chalcopyrite CdSnP2 (I-42d): calculated and measured properties

Lattice constant c: calculated: LDA 11.48 Å; BLYP 11.97 Å; optB88-vdW 11.7 Å; revPBE+D3 11.49 Å; PBE+D3 11.57 Å; r²SCAN 11.6 Å; PBE 11.72 Å; PBE0 11.57 Å; r²SCAN0 11.52 Å; HSE06 11.58 Å; AM05 11.59 Å; rev-vdW-DF2 11.65 Å; PBEsol 11.56 Å; MS2 11.65 Å | experiment: 11.514 Å (chalcopyrite, 298 K); 11.513 Å (X-ray diffraction)
Density: calculated: PBE 4.646 g/cm³; r²SCANh 4.8 g/cm³; r²SCAN+rVV10 4.82 g/cm³; r²SCAN 4.77 g/cm³; LDA 4.99 g/cm³; HSE06+D3 4.97 g/cm³; PBEsol 4.85 g/cm³; HSEsol 4.91 g/cm³; HSE06 4.77 g/cm³ | experiment: 4.853 g/cm³ (chalcopyrite, X-ray); 4.85 g/cm³ (chalcopyrite, 298 K, X-ray); 4.86 g/cm³ (chalcopyrite, from lattice constants)
Lattice thermal conductivity at 300 K: calculated: Boltzmann equation in the hybrid HSE06 19.7 W/(m K); Boltzmann equation in r²SCAN+rVV10 16.77 W/(m K); PET-OMAD-S (machine-learned potential) 17.59 W/(m K); r²SCAN 18.08 W/(m K); PBEsol 17.29 W/(m K); Boltzmann equation in the hybrid HSE06, by the Boltzmann equation in HSE06 19.73 W/(m K); r²SCAN+rVV10 17 W/(m K); Boltzmann equation in r²SCAN 17.17 W/(m K) | experiment: 14 W/(m K) (thermal conductivity, chalcopyrite, 300 K)
Electron mass: calculated: TASK 0.114 m_e; r²SCAN 0.07 m_e; rSCAN 0.07 m_e; r²SCAN+D3(BJ) 0.075 m_e; r²SCAN+rVV10 0.084 m_e; LDA 0.033 m_e; r²SCAN, without spin-orbit coupling, over all directions 0.08 m_e; HSE06 0.085 m_e; AK13 0.146 m_e; HSE06 with spin-orbit coupling where it matters, over all directions 0.09 m_e; PBEsol 0.038 m_e | experiment: 0.036 m_e (chalcopyrite, 300 K); 0.035 m_e (density-of-states)
Electronic dielectric constant: calculated: PBEsol 13.3; HSE06, on the structure from r²SCAN 9.74; r²SCAN+rVV10 with independent particles and HSE06's gap, on the r²SCAN+rVV10 structure 9.99; HSE06+D3 9.47; PBE0 9.45; LDA 13.5; r²SCAN 10.7; r²SCAN+rVV10 with independent particles and r²SCAN+rVV10's gap, on the r²SCAN+rVV10 structure 11; r²SCAN+rVV10 with independent particles and r²SCAN+rVV10's gap 10.98; r²SCAN with independent particles and HSE06's gap 9.92; HSE06 9.76; HSEsol 9.82; r²SCAN+rVV10 shifted to the HSE06 gap 9.99; r²SCAN0 8.96 | experiment: 10 (chalcopyrite)